DFT results

When Sc2Cu3Si in P63/mmc is calculated with DFT-r2SCAN, the calculated bandgap energy is 0.0 eV.
When Fe2Ge2O7 in C2/m is calculated with DFT-HSE06, the ΔH$_{f}$ is -1.7 eV/atom.
When hexagonal Fr$_{2}$Se$_{2}$ in P-62m is calculated with r2SCAN+rVV10, the shear modulus G is 5 GPa and the modulus of elasticity is 13 GPa.
When orthorhombic EuIrSb in Pnma is calculated with DFT-r2SCAN, the total magnetic moment per atom is 0.0 μB/atom.
We ran DFT-PBE on tetragonal K$_{3}$SbO$_{4}$ in I-42m and found that its average volume per atom is 23 Å³ per atom.
We ran r2SCAN+rVV10 on FeSbO3 in Pcca and found that its mass per unit volume is 5.53 g/cc, its energy above the lowest-energy combination of other phases is 48 meV/atom and its cohesion energy is 4.80 eV/atom.
We ran HSE06+D3 on monoclinic copper(II) bromide in C2/m and found that its total magnetic moment per atom is 0.0 μB/atom.
When NiFe2F6 in C2/m is calculated with r2SCAN+U, the calculated lowest direct bandgap is 3.21 eV.
When AlCl₂F in #12 is calculated with optB86b-vdW, the mass per unit volume is 2.44 g/cc and the energy above the lowest-energy combination of other phases is 70 meV/atom.
When cubic CaY$_{3}$N$_{3}$ in Pm-3m is calculated with DFT-r2SCAN, the calculated bandgap energy is 0.0 eV.
When orthorhombic NaY$_{2}$CuS$_{4}$ in Cmcm is calculated with DFT-r2SCAN, the mass per unit volume is 3.77 g/cc, the energy above the lowest-energy combination of other phases is 1 meV/atom and the cohesion energy is 5.00 eV/atom.
When Ti5OsAs2 in I4/mcm is calculated with DFT-PBE, the ΔH$_{f}$ is -0.7 eV/atom.
When cubic rubidium cobalt fluoride in Pm-3m is calculated with spin-polarised G0W0@HSE06, the onset of empty d states above E$_{C}$ in HSE06-based G0W0 is 0.17 eV.
When rhombohedral Li$_{6}$OF$_{4}$ in R-3m is calculated with r2SCAN+rVV10, the ΔH$_{f}$ is -2.8 eV/atom.
We ran DFT-r2SCAN on hexagonal Ca$_{2}$Ni$_{3}$Sn in P6$_{3}$/mmc and found that its total magnetic moment per atom is 0.0 μB/atom.
We ran DFT-r2SCAN on orthorhombic aluminum tetraoxycarbide in Cmc2$_{1}$ and found that its total magnetic moment per atom is 0.0 μB/atom.
We ran DFT-r2SCAN on hexagonal Mn$_{2}$Ni$_{3}$Si in P6$_{3}$/mmc and found that its largest site-resolved magnetic moment is 3.88 μB, its magnetic polarization J is 0.00 T, its magnitude of the spin polarization at the Fermi level is 0.0 % and its E(lowest non-FM order) − E(FM) is -23.9 meV per magnetic atom.
When monoclinic Li$_{2}$AlBS$_{4}$ in P2$_{1}$ is calculated with DFT-PBE, the total magnetic moment per atom is 0.0 μB/atom.
When hexagonal LaRu$_{3}$Ga$_{2}$ in P6/mmm (spin polarisation off) is calculated with DFT-r2SCAN, the average volume per atom is 18 Å³ per atom.
When brownmillerite Sr$_{2}$CoGaO$_{5}$ in Pnma is calculated with r2SCAN+U, the ΔH$_{f}$ is -2.4 eV/atom.
We ran r2SCAN+rVV10 on monoclinic AgHgAsSe$_{3}$ in Cc and found that its total magnetic moment per atom is 0.0 μB/atom.
We ran DFT-PBEsol on NaTlS2 in I-42d and found that its average volume per atom is 28 Å³ per atom.
We ran DFT-HSE06 on monoclinic Cs$_{4}$Ni$_{3}$F$_{12}$ in P2/m and found that its E$_{g}$ (HSE06) is 2.53 eV.
We ran r2SCAN+rVV10 on Rb2TlSb in Fm-3m and found that its total magnetic moment per atom is 0.0 μB/atom.
We ran DFT-HSE06 on Ac₂AlTiO₆ in #139 and found that its ΔH$_{f}$ is -3.4 eV/atom.
When tetragonal BaHoFe$_{2}$O$_{5}$ in P4/mmm is calculated with DFT-PBE (remark: 4f moments left out), the largest site-resolved magnetic moment is 3.20 μB, the magnetic polarization J is 0.00 T, the magnitude of the spin polarization at the Fermi level is 0.0 % and the E(lowest non-FM order) − E(FM) is -94 meV per magnetic atom.
When rhombohedral NaBrF$_{6}$ in R-3 is calculated with DFT-r2SCAN, the shear modulus G is 9 GPa and the modulus of elasticity is 22 GPa.
When monoclinic Fe$_{15}$Si$_{8}$O$_{32}$ in C2/m is calculated with r2SCAN+U, the ΔH$_{f}$ is -2.2 eV/atom.
We ran DFT-PBE on cubic GdMgAg$_{2}$ in Fm-3m and found that its total magnetic moment per atom is 0.0 μB/atom.
We ran DFT-r2SCAN on CeFeSi-type GdTiGe and found that its largest site-resolved magnetic moment is 7.31 μB, its magnetic polarization J is 0.00 T, its magnitude of the spin polarization at the Fermi level is 0.0 % and its E(lowest non-FM order) − E(FM) is -18 meV per magnetic atom. Experiment gives GdTiGe (I4/mmm) a saturation moment per atom of 2.333 μB (polycrystal, 10 K, saturation magnetisation).
We ran DFT-r2SCAN on tetragonal lithium ytterbium oxide in I4$_{1}$/amd and found that its calculated bandgap energy is 0.6 eV.
We ran DFT-r2SCAN on monoclinic Li$_{8}$Bi$_{2}$O$_{7}$ in Cm and found that its mass per unit volume is 4.80 g/cc and its cohesion energy is 3.96 eV/atom.